We ran GW (G0W0 from PBE) on cubic BZO (space group Pm-3m) (relaxed at 8 GPa from Pm-3m) and found that its calculated direct band gap is 4.936 eV. Measurements on BaZrO3 (cubic perovskite, Pm-3m) at ambient pressure find a smallest direct gap of 4.89 eV (UV-visible transmittance).
When Br2Cl3F3 (space group Cm) ((001) in-plane biaxial strain of +0.75%) is calculated with HSE06@PBE, the calculated direct band gap is 3.165 eV.
We ran DFT-HSE06 on ordered Sn0.5Ge0.5TiO4 (space group Pmmm) (ε_[001] = +1.6%, uniaxial) and found that its calculated direct band gap is 3.041 eV.
We ran DFT-PBE on Sr3SiSe (space group P3m1) and found that its calculated direct band gap is 0.644 eV.